HSE06@PBE gives tetragonal LiGaO2 (P4/mmm, tetragonal) a calculated electronic band gap of 3.26 eV. As measured, LiGaO2 (Pna21) has a band gap of 5.6 eV (powder, optical band gap). PW91 gives trigonal GaAlBi2 (P3m1, trigonal) (uniaxial [0001] strain of -4.5%, laterally clamped) a calculated electronic band gap of 0.00 eV. r²SCAN+SOC gives trigonal MoSiC2 (P3m1, trigonal) ((10-10) in-plane biaxial strain of +3%) a calculated electronic band gap of 0.00 eV. DFT-PBEsol gives a 2D form of Sc2Se2Te a calculated electronic band gap of 0.34 eV. DFT-PBEsol gives PdCoPt3Ni3 (P-4m2) a calculated electronic band gap of 0.00 eV. GW (G₀W₀@PBE) gives rhombohedral NaLiClBr (R3m, rhombohedral) (under uniaxial strain of -2.25% in the [0001] direction) a calculated electronic band gap of 7.13 eV. DFT (LDA) predicts that orthorhombic HFeSe2 (Pnnm, orthorhombic) (+4.5% biaxial strain in (100), no Poisson relaxation) has a calculated electronic band gap of 0.00 eV. DFT-PBE predicts that GaY2N3 (P3m1) has a calculated electronic band gap of 1.02 eV. DFT-PBEsol gives polar orthorhombic ZrO2 a calculated electronic band gap of 3.70 eV. In the lab, ZrO2 (phase not stated) shows a band gap of 6.0 eV (298 K). DFT-PBE gives tetragonal RbInS2 (I-42d, tetragonal) (under an applied pressure of 4.5 GPa) a calculated electronic band gap of 1.92 eV. DFT-PBE predicts that hexagonal Ba3GaPO7 (P6_3mc, hexagonal) has a calculated electronic band gap of 3.32 eV. HSE06@PBE predicts that orthorhombic Nb2O5 (Pmm2, orthorhombic) ((010) in-plane biaxial strain of +1%) has a calculated electronic band gap of 3.33 eV. Experimentally, unstrained Nb2O5 (amorphous) has a band gap of 3.4 eV. GW (G₀W₀@PBE) gives cubic Ba2LaTaO6 (Fm-3m, cubic) a calculated electronic band gap of 4.84 eV. DFT (r2SCAN) gives LiTi3O4 (Cmmm) (at 10 GPa) a calculated electronic band gap of 0.00 eV. hybrid DFT (HSE06) predicts that rock-salt NaBr (Fm-3m) has a calculated electronic band gap of 5.44 eV. As measured, it has an optical gap of 6.7 eV (lowest absorption peak). DFT (r2SCAN) predicts that rhombohedral Mg5S3Se2 (R3m, rhombohedral) has a calculated electronic band gap of 3.41 eV. AM05 gives tetragonal Ba2HfNbO6 (P4/mmm, tetragonal) (+6.75% shear, axes [001] and [110]) a calculated electronic band gap of 0.00 eV. PBEsol+D3(BJ) predicts that wurtzite BeO (P6_3mc, hexagonal) (under uniaxial strain of +0.8% in the [0001] direction) has a calculated electronic band gap of 7.57 eV. When unstrained BeO (wurtzite, P63mc) is measured, the band gap is 10.6 eV. PW91 predicts that hexagonal RuCrCN (P-6m2, hexagonal) (keeping the RuMoCN lattice) (remark: doubtful) has a calculated electronic band gap of 0.00 eV. DFT-PBE predicts that SiO2 (P6222) (-2% biaxial strain in the (0001) plane) has a calculated electronic band gap of 6.20 eV. When unstrained SiO2 (amorphous, fused silica) is measured, the band gap is 9.0 eV (298 K). TASK gives K2SnCl6 (P21/c) (+2.4% biaxial strain in the (010) plane, other dimensions held) a calculated electronic band gap of 4.18 eV. GW (G₀W₀@PBE) predicts that InAlP2 (P-4m2) (+0.5% biaxial strain in the (001) plane) has a calculated electronic band gap of 2.26 eV. Measurements on In0.5Al0.5P (zincblende random alloy, F-43m) find a smallest direct gap of 2.6 eV (film, low-temperature optical absorption). DFT-PBE predicts that a 2D form of WMo2S6 (isotropic in-plane strain of +1.2%) has a calculated electronic band gap of 1.36 eV. rVV10 gives monoclinic CdSn5O6 (Cm, monoclinic) (under uniaxial strain of -1.5% in the [100] direction) a calculated electronic band gap of 0.45 eV. GW (G₀W₀@PBEsol) predicts that rock salt MgS (+2% biaxial strain in (001), no Poisson relaxation) has a calculated electronic band gap of 4.02 eV. PBEsol+D3 predicts that monoclinic Cd2SeSO8 (Pm, monoclinic) ((001) in-plane biaxial strain of -1%) has a calculated electronic band gap of 2.15 eV. HSEsol predicts that tetragonal BaTiO3 (P4mm, tetragonal) (under uniaxial strain of -1.2% in the [110] direction) has a calculated electronic band gap of 3.23 eV. As measured, unstrained BaTiO3 (tetragonal, P4mm) has a band gap of 3.2 eV (approximate). DFT-PBE gives AuCl (P63mc) (remark: doubtful: so small a gap may close between the k-points) a calculated electronic band gap of 0.04 eV. GW (G₀W₀@PBE) gives cubic WO3 (under uniaxial strain of -3% in the [110] direction) a calculated electronic band gap of 1.02 eV. Measurements on WO3 (P21/c) find a band gap of 2.6 eV (n-type). DFT (LDA) predicts that a 2D form of BiCl3 has a calculated electronic band gap of 3.32 eV. DFT (LDA) gives tetragonal KNaTa2S6 (P4/mmm, tetragonal) a calculated electronic band gap of 0.00 eV. BLYP gives B6AlSb7 (R3) a calculated electronic band gap of 0.91 eV.